Compound; Space group; Case; Method; Volume [Å³/atom]; expt.
LiBiO₂; P4/nmm; -; LDA; 13.3; LiBiO2 (Ibam): volume 14.51 Å³/atom (diffraction)
MgZr3Ir2NiGa2; Amm2; -; HSE03+SOC; 17.1; -
Ba₄Cu; Fdd2; -; PBEsol; 50.2; -
HfTiZr₄Si₄; P4/m; +2% biaxial strain in the (001) plane; HSE03; 18.4; -
MnAg2; C2/m; +0.5% biaxial strain in the (010) plane; PET-OMat-S (machine-learned potential); 17.1; -
Co₄AgCu; Amm2; -; PET-OMat-S (machine-learned potential); 12.2; -
CoPtPd₂Si₅; P3m1; -; PBEsol; 15.1; -
rutile tin(IV) oxide; P4₂/mnm; -; PBEsol; 12.1; volume 11.91 Å³/atom (diffraction)
Zr₂Pt₃; Cmcm; -; SOGGA; 17.3; -
C₁₂H₄I₄Te₂S₄; P1̄; -; r2SCAN+D3(BJ); 19.8; -
Zr₃S; P6₃22; -; r2SCAN+rVV10; 21.6; -
VNi₇Ge₂; I4/mmm; at 4 GPa; SevenNet-0 (machine-learned potential); 12.5; -
Ir₅Ni₃; Cmmm; -; r2SCAN; 13.0; -
TiMnSb; P4/nmm; -; PBEsol; 16.7; -
PbO (plumbous oxide); Amm2; -; HSE06; 26.8; PbO (P4/nmm): volume 19.64 Å³/atom (diffraction)
Ac₂HfN₂Te₂; I4/mmm; -; revTPSS; 23.5; -